First-principles data

CoVAsP [P3m1], at 1.5 GPa | r²SCAN | DOS near EF (about ±0.2 eV) 0.674 states/eV per atom | mean carrier speed at the Fermi energy 3.081 10⁵ m/s
AlTaN [P4/nmm] | GGA-PBE | DOS near EF (about ±0.2 eV) 0.354 states/eV per atom
In2SbI [P-6m2] | LDA | DOS near EF (about ±0.2 eV) 0.391 states/eV per atom
cubic Laves phase Pt₂La | r²SCAN | DOS near EF (about ±0.2 eV) 0.353 states/eV per atom
FeWS3Se [P3m1], at 1.5 GPa | r²SCAN | DOS near EF (about ±0.2 eV) 0.408 states/eV per atom | spin polarization around the Fermi energy -65.63 % | largest single-site spin moment (m_max) 1.775 μ_B
MoTaTe₄, nanosheet | GGA-PBE | DOS near EF (about ±0.2 eV) 0.730 states/eV per atom
TaPbSe2 [P-6m2] | PW91 | DOS near EF (about ±0.2 eV) 0.421 states/eV per atom | mean carrier speed at the Fermi energy 5.145 10⁵ m/s
Ge2Ti2Te5 [P-3m1], +3% uniaxial strain along [11-20] | rev-vdW-DF2 | DOS near EF (about ±0.2 eV) 0.808 states/eV per atom | E(ε) − E(0) 4.297 meV/atom | applied uniaxial stress (σ > 0 for tension) 1.602 GPa
Bi₃Ga₂In [P3m1] | PW91 | DOS near EF (about ±0.2 eV) 0.120 states/eV per atom
Ni₂Pt [Immm] | LDA | DOS near EF (about ±0.2 eV) 1.579 states/eV per atom | mean carrier speed at the Fermi energy 2.571 10⁵ m/s | spin polarization around the Fermi energy -57.62 % | largest single-site spin moment (m_max) 0.628 μ_B
Ti₂S [P3̄m1] | GGA-PBE | DOS near EF (about ±0.2 eV) 0.535 states/eV per atom | mean carrier speed at the Fermi energy 2.213 10⁵ m/s
AlPbLiAs₂ [Pmmm] | GGA-PBEsol | DOS near EF (about ±0.2 eV) 0.478 states/eV per atom
GeBiGaTe₄ [I4̄m2], on the lattice of GeBiSbTe4 | LDA | DOS near EF (about ±0.2 eV) 0.721 states/eV per atom
AuSb₂ (gold diantimonide) [Fm3̄m], on the lattice of AuGa2 | GGA-PBE | DOS near EF (about ±0.2 eV) 0.371 states/eV per atom | elastic stiffness constant C11 279.6 GPa | elastic stiffness constant C12 259.1 GPa | elastic stiffness constant C44 -24.16 GPa
SnInAg₆ [P4/mmm], -1.5% biaxial strain in the (001) plane | r²SCAN | DOS near EF (about ±0.2 eV) 0.289 states/eV per atom
ThLa [Pm-3m] | r²SCAN | DOS near EF (about ±0.2 eV) 2.127 states/eV per atom | mean carrier speed at the Fermi energy 3.601 10⁵ m/s
NiPt₂Co [Pmmm], +3% biaxial strain in the (100) plane | GGA-PBEsol | DOS near EF (about ±0.2 eV) 1.199 states/eV per atom | mean carrier speed at the Fermi energy 3.074 10⁵ m/s | spin polarization around the Fermi energy -54.68 % | largest single-site spin moment (m_max) 1.939 μ_B | E(ε) − E(0) 32.48 meV/atom | avg. in-plane stress (+ = tension) 12.98 GPa
Ti₂HfC₂N [P3̄m1] | LDA (VWN) | DOS near EF (about ±0.2 eV) 0.243 states/eV per atom
rock-salt hafnium carbide [Fm3̄m] | LDA | DOS near EF (about ±0.2 eV) 0.144 states/eV per atom
NbW₂ [I4/mmm], on the lattice of W2Mo | GGA-PBE | DOS near EF (about ±0.2 eV) 0.380 states/eV per atom | mean carrier speed at the Fermi energy 8.774 10⁵ m/s
Ca3Pb [Pm-3m], +1% biaxial strain in the (110) plane | GGA-PBEsol (remark: doubtful: the average over energy may be far from the value at the Fermi level itself, and can even change the other way) | DOS near EF (about ±0.2 eV) 0.703 states/eV per atom | mean carrier speed at the Fermi energy 1.716 10⁵ m/s
Ga₄N₂PAs [P3m1], +2.25% uniaxial strain along [0001] | PW91 | DOS near EF (about ±0.2 eV) 0.088 states/eV per atom
D03 GaFe₃ | GGA-PBE | DOS near EF (about ±0.2 eV) 0.857 states/eV per atom | mean carrier speed at the Fermi energy 2.722 10⁵ m/s | spin polarization around the Fermi energy -42.52 % | largest single-site spin moment (m_max) 2.367 μ_B; vs experiment: ordered moment 2.5 μB (for Fe)
RuNiCu [I4mm] | GGA-PBEsol | DOS near EF (about ±0.2 eV) 1.196 states/eV per atom | mean carrier speed at the Fermi energy 2.918 10⁵ m/s | modulus of rigidity (Hill average) 93.65 GPa | Young's modulus E in the Hill approximation 247.5 GPa | elastic stiffness constant C11 358.0 GPa | elastic stiffness constant C12 169.7 GPa
CoMnB₄ [Pmm2] | GGA-PBEsol | DOS near EF (about ±0.2 eV) 0.265 states/eV per atom
CsCuCl₃ (cesium copper trichloride) [P6₃/mmc] | r²SCAN | DOS near EF (about ±0.2 eV) 0.639 states/eV per atom | spin polarization around the Fermi energy -100 % | largest single-site spin moment (m_max) 0.562 μ_B; vs experiment: CsCuCl3 (hexagonal, P6122): ordered moment 0.58 μB (for Cu, 4.2 K)
Ag (silver) [Fm3̄m] | GGA-PBE | DOS near EF (about ±0.2 eV) 0.274 states/eV per atom | mean carrier speed at the Fermi energy 13.95 10⁵ m/s | modulus of rigidity (Hill average) 27.51 GPa | Young's modulus E in the Hill approximation 74.96 GPa | elastic stiffness constant C11 110.5 GPa | elastic stiffness constant C12 80.88 GPa; vs experiment: shear modulus 30.3 GPa (293 K, isotropic aggregate), Young's modulus 82.7 GPa (isotropic), C11 122.2 GPa (single crystal), C12 93.4 GPa (A1, single crystal, 298 K, adiabatic)
MnTe (manganese telluride) [P6₃/mmc], at 0.5 GPa | vdW-DF (remark: doubtful) | DOS near EF (about ±0.2 eV) 0.201 states/eV per atom
MoVZrSi₆ [P2], +1.6% biaxial strain in the (001) plane | r²SCAN | DOS near EF (about ±0.2 eV) 0.350 states/eV per atom
Cd4ZnO5 [I4/m] | revPBE (remark: doubtful) | DOS near EF (about ±0.2 eV) 0.031 states/eV per atom
fluorite-type cobalt disilicide, +1.6% biaxial strain in the (001) plane | GGA-PBEsol | DOS near EF (about ±0.2 eV) 0.347 states/eV per atom | mean carrier speed at the Fermi energy 7.354 10⁵ m/s | E(ε) − E(0) 4.640 meV/atom | avg. in-plane stress (+ = tension) 3.730 GPa
Al₂Sn [Immm], at 2 GPa | GGA-PBE | DOS near EF (about ±0.2 eV) 0.440 states/eV per atom | mean carrier speed at the Fermi energy 14.20 10⁵ m/s